First-principles data

Calculations on Ti$_{2}$GeN (R$\bar{3}$m) with MS-PBEl yield a DOS within ~0.2 eV of E$_{F}$ of 0.602 states/eV per atom and a mean Fermi speed of 4.272 10⁵ m/s. Calculations on ZrIr2In (I4/mmm) with HISS yield a DOS within ~0.2 eV of E$_{F}$ of 0.179 states/eV per atom and a mean Fermi speed of 10.66 10⁵ m/s. With hybrid DFT (HSE06), we obtain for CuAl2-type Ta2Ni (I4/mcm) (on the lattice of Ta2Si) a DOS within ~0.2 eV of E$_{F}$ of 0.712 states/eV per atom. With DFT (LDA), we obtain for Mg$_{2}$YPd$_{2}$ (I4/mmm) a DOS within ~0.2 eV of E$_{F}$ of 0.482 states/eV per atom. Calculations on BaNi2Cd (R-3m) with r2SCAN+rVV10 yield a DOS within ~0.2 eV of E$_{F}$ of 0.636 states/eV per atom and a mean Fermi speed of 4.770 10⁵ m/s. Calculations on Zr$_{2}$GeC (R3m) with DFT-PBEsol yield a DOS within ~0.2 eV of E$_{F}$ of 0.442 states/eV per atom, a mean Fermi speed of 5.037 10⁵ m/s, a polycrystalline shear modulus in the Voigt-Reuss-Hill approximation of 94.27 GPa, a Young's modulus (Voigt–Reuss–Hill average) of 234.2 GPa, a stiffness matrix element C11 of 271.7 GPa and a stiffness matrix element C12 of 78.36 GPa. Calculations on Y4Pt3Pd (P4/mmm) with r2SCAN+SOC yield a DOS within ~0.2 eV of E$_{F}$ of 0.525 states/eV per atom. Calculations on Ti$_{2}$Pt$_{2}$NiCuZn$_{2}$ (P$\bar{4}$m2) with DFT (r2SCAN) yield a DOS within ~0.2 eV of E$_{F}$ of 0.695 states/eV per atom. Calculations on MnPt$_{5}$ (Cmmm) with AM05 yield a DOS within ~0.2 eV of E$_{F}$ of 1.073 states/eV per atom, a spin polarisation of the electronic states near the Fermi level of 20.44 % and a largest atomic spin magnetic moment of 3.700 Bohr magnetons. Calculations on Ti₂SiPTe₂ (P4̄m2) with r2SCAN-L yield a DOS within ~0.2 eV of E$_{F}$ of 0.328 states/eV per atom. Calculations on CrSn$_{2}$ (P6$_{2}$22) with DFT-PBEsol (remark: not the ground state) yield a DOS within ~0.2 eV of E$_{F}$ of 0.741 states/eV per atom, a spin polarisation of the electronic states near the Fermi level of 11.51 %, a polycrystalline shear modulus in the Voigt-Reuss-Hill approximation of 32.43 GPa, a Young's modulus (Voigt–Reuss–Hill average) of 83.34 GPa, a stiffness matrix element C11 of 111.4 GPa and a stiffness matrix element C12 of 48.25 GPa. With DFT-PBEsol, we obtain for IrRuSi$_{2}$ (Pmn2$_{1}$) a DOS within ~0.2 eV of E$_{F}$ of 0.310 states/eV per atom, a polycrystalline shear modulus in the Voigt-Reuss-Hill approximation of 129.6 GPa, a Young's modulus (Voigt–Reuss–Hill average) of 331.4 GPa, a Poisson's ratio ν$_{H}$ in the Hill approximation of 0.279, a longitudinal sound speed in the polycrystalline material of 6.260 km/s and a polycrystalline shear wave velocity of 3.467 km/s. Calculations on YCoAl$_{5}$ (P4/mmm) (uniaxial strain ∥ [100]: +3%, transverse dimensions constant) with DFT-PBEsol yield a DOS within ~0.2 eV of E$_{F}$ of 0.282 states/eV per atom, a strain-induced change in total energy of 9.403 meV per atom and a uniaxial stress (+ tensile, − compressive) of 5.794 GPa. Calculations on β-erbium dihydride (Fm$\bar{3}$m) with PBEsol+SOC yield a DOS within ~0.2 eV of E$_{F}$ of 1.862 states/eV per atom, a largest atomic spin magnetic moment of 2.387 Bohr magnetons and a highest atom-resolved orbital moment m$_{L}$ in absolute value of 3.395 Bohr magnetons. Experiment gives it an ordered moment of 2.75 μB (powder, for Er, 166Er Mössbauer hyperfine field). Calculations on Sr$_{2}$PtCu$_{3}$ (R$\bar{3}$m) with hybrid DFT (HSE06) yield a DOS within ~0.2 eV of E$_{F}$ of 0.333 states/eV per atom, a polycrystalline shear modulus in the Voigt-Reuss-Hill approximation of 17.26 GPa, a Young's modulus (Voigt–Reuss–Hill average) of 47.41 GPa, a stiffness matrix element C11 of 78.82 GPa, a stiffness matrix element C12 of 56.95 GPa and a stiffness matrix element C13 of 47.17 GPa. Calculations on RuIrGe$_{2}$ (Pmc2$_{1}$) with DFT (LDA) yield a DOS within ~0.2 eV of E$_{F}$ of 0.415 states/eV per atom.